At the r2SCAN level, RuAg (space group #166) shows a mean atomic volume of 15.2 Å3/atom.
At the PBE level, Nb2WCN2 (space group P-6m2) shows a mean atomic volume of 10.9 Å3/atom.
At the r2SCAN level, LiLuO$_2$ (space group #141) shows a mean atomic volume of 11.9 Å3/atom.
At the PET-OMAD-S (machine-learned potential) level, CsCl (space group #194) shows a mean atomic volume of 50.4 Å3/atom. When CsCl (Pm-3m) is measured, the volume is 34.84 Å³/atom (diffraction).
According to LDA, ScInN$_2$ (space group #123) has a mean atomic volume of 11.7 Å3/atom.
According to PBEsol, beta-HgS has a mean atomic volume of 25.5 Å3/atom. In experiments on HgS (F-43m), the volume is 25.05 Å³/atom (diffraction).
According to PET-OMAD-S (machine-learned potential), MgCdTe$_2$ (space group #8) has a mean atomic volume of 33.8 Å3/atom.
At the SevenNet-0 (machine-learned potential) level, Hf$_2$Pd (space group #139) (under biaxial strain of +0.5% in the (001) plane) shows a mean atomic volume of 19.6 Å3/atom. Experimentally, unstrained Hf2Pd (I4/mmm) has a volume of 19.48 Å³/atom (diffraction).
At the PBEsol level, Mg$_3$ZnSe$_4$ (space group #8) shows a mean atomic volume of 25.2 Å3/atom.
According to PBEsol, Ge$_2$Si (space group #141) (under biaxial strain of +1% in the (001) plane) has a mean atomic volume of 22.2 Å3/atom.
At the GFN1-xTB (tight binding) level, zinc blende GaAs (under biaxial strain of +2.4% in the (001) plane) shows a mean atomic volume of 24.6 Å3/atom. As measured, unstrained GaAs (F-43m) has a volume of 22.59 Å³/atom (diffraction).
At the revPBE level, antifluorite Mg2Ge (space group Fm-3m) shows a mean atomic volume of 22.8 Å3/atom.
According to PBE, B2 RuSi (uniaxial strain ε = -1.5% along [110]) has a mean atomic volume of 12.6 Å3/atom.
According to PBE, Ga$_2$AlN$_3$ (space group #156) has a mean atomic volume of 11.4 Å3/atom.
At the WC level, ScAuGe (space group P63mc) (at 10 GPa) shows a mean atomic volume of 16.9 Å3/atom. In experiments on ScAuGe (P63mc) at ambient pressure, the volume is 18.34 Å³/atom (diffraction).
At the r2SCAN level, rock-salt TiN (space group Fm-3m) (at 2.5 GPa) shows a mean atomic volume of 9.4 Å3/atom. As measured, TiN (Fm-3m) at ambient pressure has a volume of 9.51 Å³/atom (diffraction).
At the revPBE level, AgCuPt (space group #216) shows a mean atomic volume of 17.7 Å3/atom.
According to TPSS, AgMo$_3$ (space group #221) has a mean atomic volume of 15.7 Å3/atom.
According to r2SCAN, fluorite-type LuH$_2$ (external pressure of 8 GPa) has a mean atomic volume of 9.7 Å3/atom. When LuH2 (Fm-3m) at ambient pressure is measured, the volume is 10.62 Å³/atom (diffraction).
At the PBE+D3 level, Ca3NSb (space group Pm-3m) (+3.6% uniaxial strain along [001]) shows a mean atomic volume of 23.0 Å3/atom. In experiments on unstrained Ca3NSb (Pm-3m), the volume is 22.87 Å³/atom (diffraction).
At the PET-MAD-S 1.6 (machine-learned potential) level, CdHgSe$_2$ (space group #115) shows a mean atomic volume of 29.3 Å3/atom.
According to optB86b-vdW, L12 LuPt$_3$ has a mean atomic volume of 16.7 Å3/atom. In the lab, LuPt3 (Pm-3m) shows a volume of 16.33 Å³/atom (diffraction).
At the PET-OMAD-S (machine-learned potential) level, half-Heusler MgAgSb shows a mean atomic volume of 22.6 Å3/atom. In the lab, MgAgSb (I-4c2) shows a volume of 22.27 Å³/atom (diffraction).
According to PBEsol, TiMo$_3$ (space group #123) has a mean atomic volume of 15.3 Å3/atom.
At the r2SCAN level, gamma-TiAl (under biaxial strain of -1.5% in the (001) plane) shows a mean atomic volume of 15.8 Å3/atom.
At the PBEsol level, zinc blende SiGe (space group #216) shows a mean atomic volume of 21.2 Å3/atom.
At the EAM (force field) level, θ-Al2Cu (space group I4/mcm) (at 3 GPa) shows a mean atomic volume of 14.4 Å3/atom. In the lab, Al2Cu (I4/mcm) at ambient pressure shows a volume of 14.96 Å³/atom (diffraction).
According to optB88-vdW, B2 YAu (space group #221) has a mean atomic volume of 23.1 Å3/atom. In the lab, it shows a volume of 22.54 Å³/atom (diffraction).
According to TPSS, B1 ScS (external pressure of 5 GPa) has a mean atomic volume of 16.9 Å3/atom. Experimentally, ScS (Fm-3m) at ambient pressure has a volume of 17.23 Å³/atom (diffraction).
At the PET-OMAD-S (machine-learned potential) level, chalcopyrite-type ZnSnSb$_2$ shows a mean atomic volume of 30.9 Å3/atom.
According to PET-MAD-S 1.6 (machine-learned potential), AlGaN$_2$ (space group #115) has a mean atomic volume of 10.9 Å3/atom.
At the PET-MAD-S 1.6+D3(BJ) (machine-learned potential) level, MgBeSe2 (space group P3m1) shows a mean atomic volume of 21.2 Å3/atom.